Simulation summary

Q: What does PBE+D3 give for a sheet of bismuth tellurochloride (BiTeCl) (remark: without LO-TO splitting)?
A: The maximum zone-center phonon frequency (no LO-TO splitting) is 189 1/cm.

Task: estimate the mBJ result for Na2H4NiSe2O10 (#2) (-1% isotropic strain within the (100) plane).
Answer: net magnetization 0.11 μ_B/atom

Q: What does PBEsol give for Zn3O4 (#227)?
A: The atomic volume is 10.6 Å3/atom.

Q: What does GFN1-xTB (tight binding) give for Nb2Mo2Se5S (Pm) (+2.4% biaxial strain in the (001) plane)?
A: The atomic volume is 19.4 Å3/atom.

Task: estimate the PBE+D3(BJ) result for HfSnS2Se2 (#6) (ε_[001] = -1%, uniaxial).
Answer: atomic volume 23.8 Å3/atom

Q: What does PET-MAD-S 1.6 (machine-learned potential) give for LaNbSi2 (#31)?
A: The bulk modulus is 103 GPa.

Task: estimate the PET-OMat-S (machine-learned potential) result for Lu3Sc5S (#189).
Answer: formation energy from the elements -0.36 eV atom⁻¹

Task: estimate the MACE-MPA-0 (machine-learned potential) result for HfFeB (#189).
Answer: elastic tensor component C44 142.3 GPa

Task: estimate the RPBE result for Lu2Ru2GeSi (#31) (remark: doubtful: it includes the strain energy of another functional's geometry).
Answer: formation energy from the elements -0.79 eV atom⁻¹

Task: estimate the PBEsol result for chalcopyrite CuInSe2 (I-42d) (-1.5% biaxial strain in the (001) plane).
Answer: strain energy 2.242 meV atom⁻¹ and ⟨σ∥⟩ (tension positive) -0.967 GPa

Task: estimate the MACE-MPA-0 (machine-learned potential) result for wurtzite zinc telluride (#186).
Answer: atomic volume 29.9 Å3/atom
Measurements on it find a volume of 27.59 Å³/atom (diffraction).

Task: estimate the PET-OMat-S (machine-learned potential) result for a sheet of boron nitride (BN) (-1% in-plane biaxial strain).
Answer: strain energy 6.166 meV atom⁻¹ and mean in-plane 2D stress (positive = tensile) -3.704 N/m

Task: estimate the PBE result for a sheet of FeSe (+0.5% biaxial strain in its plane) (remark: doubtful).
Answer: N(E) within ~0.2 eV of EF 0.686 states/eV per atom

Task: estimate the LDA result for MoZr2N3 (#164).
Answer: atomic volume 10.9 Å3/atom

Task: estimate the r²SCAN result for Pb4Sb2S5Te2 (#166) (ε_[1-100] = -2.4%, uniaxial) (remark: doubtful).
Answer: effective mass of electrons 0.13 m_e

Task: estimate the r2SCAN+D3(BJ) result for Ga4Te3Se (#156) (ε_[0001] = +1%, uniaxial) (remark: doubtful).
Answer: effective mass of electrons 0.16 m_e

Task: estimate the mBJ result for Cd5S3Se2 (#160) (4 GPa).
Answer: hole conductivity effective mass (directional harmonic mean) 0.491 m_e

Q: What does PBE give for hexagonal vanadium disilicide (ε_[11-20] = -4.5%, uniaxial)?
A: The atomic volume is 12.4 Å3/atom.
Experiment gives unstrained VSi2 (P6422) a volume of 12.82 Å³/atom (diffraction).

Q: What does PBE give for theta-alumina (ε_[010] = +4.5%, uniaxial)?
A: The effective mass of electrons is 0.36 m_e.

Task: estimate the r²SCAN result for In5ScN6 (P31m).
Answer: mass per unit volume 6.300 g/cm³, ⟨dNN⟩ 2.139 Å, lattice parameter a 6.139 Å, cell length c 5.679 Å and ⟨dNN⟩ (Sc site, 4-fold coordination) 2.107 Å

Q: What does PBEsol give for HfWN2 (#156) (remark: doubtful)?
A: The formation energy from the elements is -0.77 eV atom⁻¹.

Q: What does PBEsol give for cubic strontium titanate?
A: The Hill shear modulus is 117.4 GPa, the E_Hill is 290.6 GPa, the elastic tensor component C11 is 348.3 GPa, the elastic tensor component C12 is 102.9 GPa and the elastic tensor component C44 is 114.0 GPa.
As measured, it has a shear modulus of 117 GPa (perovskite, isotropic aggregate), a Young's modulus of 285 GPa, a C11 of 318.1 GPa (single crystal, 293 K, ultrasonic), a C12 of 102.5 GPa (cubic, single crystal) and a C44 of 121.5 GPa (cubic, single crystal, 298 K).

Task: estimate the PBE+D3(BJ) result for MgZn3S3Te (P3m1).
Answer: computed min. direct gap 0.410 eV

Q: What does PET-OMat-S (machine-learned potential) give for VNiSi (#216)?
A: The longitudinal wave speed cL in a polycrystal is 6.752 km s⁻¹, the transverse wave speed cT in a polycrystalline solid is 3.600 km s⁻¹ and the Debye temperature from elastic constants is 501.3 K.